At the isotropic Eliashberg theory in PBEsol level, PaPt3 (P6_3/mmc, hexagonal) shows an isotropic Migdal–Eliashberg critical temperature of 0.0 K.

At the r²SCAN+D4 level, HgAsO3 (P-31m, trigonal) shows a smallest energy separation to the next band among states near the valence band maximum of 0.77 eV, a lowest hole effective mass in any crystal direction of 0.37 m0, a mh* along the heaviest direction of 1.90 m0 and a splitting between the top two valence bands at the VBM of 0.95 eV.

According to r²SCAN, from the Fermi surface, LuNiSi2P (Cmmm) has a mean plasma frequency of 4.71 eV.

At the r²SCAN+rVV10 level, MgBe2Ta2N4 (R-3m, rhombohedral) shows a volume of 8.9 A^3/atom.

According to r²SCAN+rVV10, RbNaSc2O4 (P2/m, monoclinic) (remark: without LO-TO splitting) has a highest Γ-point phonon frequency of 576 1/cm.

At the r²SCAN+rVV10, for the best-conducting or the mean polarisation level, lutetium trihydride (P6_3/mmc, hexagonal) shows a photon energy at which the imaginary part of the interband dielectric function reaches 1 (highest-conductivity polarization or polarization average) of 2.04 eV and an energy of the first plasmon for the polarisation of highest conductivity or averaged over polarisations of 0.94 eV.

According to r²SCAN+rVV10, Zn2PCl (I-42d, tetragonal) has a mean refractive index change per unit pressure of 9.13 10⁻³ per GPa, a largest stress-optical coefficient of 52.4 per TPa, a highest AO figure of merit for longitudinal acoustic waves of 8.76 10⁻¹⁵ s³/kg and a highest value of the Brillouin figure n⁷p²/(ρv) of 324.6 10⁻⁹ m² s/kg.

According to r²SCAN with spin-orbit coupling, by independent particles and with the shift to HSE06's gap, RaTeI (P4bm, tetragonal) (gap: HSE06, wavelength: 589, thickness: 500) has a variation of the optical absorption onset with polarisation (SOC included) of 1.51 eV, a maximum theoretical photovoltaic efficiency of a 500 nm thick absorber layer including spin-orbit coupling of 31.0 % and an IPA optical dielectric constant including spin-orbit interaction of 7.56.

According to Boltzmann equation in r²SCAN, β-OsP4 (P-1) (temperature: 300) has an average κL (r2SCAN, 300 K) of 26.3 W m⁻¹ K⁻¹, a 300 K lattice thermal conductivity (LTC) in the lowest-κ direction from r2SCAN Boltzmann transport calculations of 25.11 W m⁻¹ K⁻¹, a highest-to-lowest directional ratio of lattice thermal conductivity κl at 300 K obtained by solving the BTE with r2SCAN force constants of 1.10, a r2SCAN BTE mode-averaged phonon linewidth normalized by frequency at 300 K of 0.4 % and an off-diagonal fraction κOD/κL at 300 K (BTE, r2SCAN) of 0.0 %.

At the DFT (r2SCAN) level, PdAsS (Pmn2_1, orthorhombic) shows a total magnetic moment per atom of 0.00 μ_B/atom.

According to DFT (r2SCAN), tetragonal LaVO4 (I41/amd) (remark: without LO-TO splitting) has a highest Γ-point phonon frequency of 883 1/cm. When LaVO4 (P21/c) is measured, the highest zone-centre phonon is 882 cm⁻¹ (single crystal, polarized Raman).

At the HSE06+D3 level, Cd2SeBr2 (P-3m1, trigonal) shows a theoretical smallest direct gap of 1.81 eV, a ρ of 6.02 g/cm3 and an energy relative to competing phases of 24 meV atom⁻¹.